crystal  symmetry  case  method  remark  result  lab value
natrite (soda ash)  -  -  r²SCAN+D3(BJ)  -  mean electron mass 0.61 electron masses  -
wurtzite CdS  P63mc  (11-20) surface, 4.2 Å film  revPBE  -  electron affinity 3.52 eV  CdS (P63mc): electron affinity = 4.5 eV (n-type)
Ga3NSb2  I-4m2  (100) face, thickness t = 3.9 Å  GGA-PBEsol  -  theoretical band gap 0.00 eV  -
chalcopyrite copper gallium disulfide  -  (110) face, thickness t = 9.5 Å  PET-MAD-S 1.6+D3(BJ) (machine-learned potential)  -  surface energy 0.72 J/m²  -
SrMgAlTaO6  F-43m  -  GGA-PBE  doubtful  hole mass (harmonic mean over directions) 1.303 m_e  -
chromium difluoride  P21/c  -  GGA-PBEsol  -  lattice constant a 3.559 Å; lattice constant b 4.641 Å; lattice constant c 5.467 Å; density 3.853 g/cm³; mean distance to the nearest neighbour 1.963 Å; β of the conventional cell 120.8 °  a = 3.513, b = 4.713, c = 5.565 Å (293 K, powder XRD, on the paper's own axes), density = 3.79 g/cm³ (monoclinic)
Al3V3N8  P-6  carbon substituting for nitrogen (next to 3 V), C doping level: 12.5%  GGA-PBE  doubtful  net spin moment of the cell 0.234 μB; largest spin moment on one atom 0.100 μB  -
ZrTiAl2Sb2  F222  -  rev-vdW-DF2  -  density of states within about 0.4 eV of the Fermi level 0.462 states/eV per atom; shear modulus (Hill average) 57.51 GPa; Young's modulus (Hill average) 142.3 GPa; Poisson's ratio (Hill average) 0.237  -
GeSi2  P3m1  phosphorus substituting for silicon (site 7 of 8), P doping level: 12.5%  PBE0  doubtful  net spin moment of the cell 0.040 μB; largest spin moment on one atom 0.010 μB  -
copper diselenide  Pnnm  neutral interstitial hydrogen atom, in the selenium-rich limit, using a cell of 24 atoms  LDA  doubtful: it includes the strain energy of another functional's geometry  defect formation energy 0.37 eV  -
ordered ZnS0.5Se0.5  P3m1  lithium substituting for zinc (next to 3 S and 1 Se), Li doping level: 12.5%  GGA-PBE  -  lattice constant a 3.915 Å; lattice constant c 6.536 Å; mean distance from the doped site to its 4 nearest neighbours 2.422 Å; change in volume per atom -0.441 %  -
β-silicon nitride  P63/m  (0001) face, thickness t = 4.3 Å  r²SCAN  -  ionization potential 5.96 eV  -
Ba2P  R-3m  -  GGA-PBEsol  -  density of states within about 0.2 eV of the Fermi level 0.669 states/eV per atom; mean Fermi velocity 2.873 10⁵ m/s  -
ordered Sc0.5Al0.5N  P4/mmm  (110) face, thickness t = 6.5 Å  GGA-PBE  -  ionization potential 3.62 eV  -
CoFe  -  (100)-oriented film, thickness: approx. 8 Å  LDA  -  density of states within about 0.2 eV of the Fermi level 1.162 states/eV per atom; largest spin moment on one atom 3.016 μB  -
AlSb  F-43m  (110) surface, 6.6 Å film  SCAN  -  ionization potential 5.13 eV  ionisation energy = 5.15 eV (single crystal, (110) face, photoelectric threshold)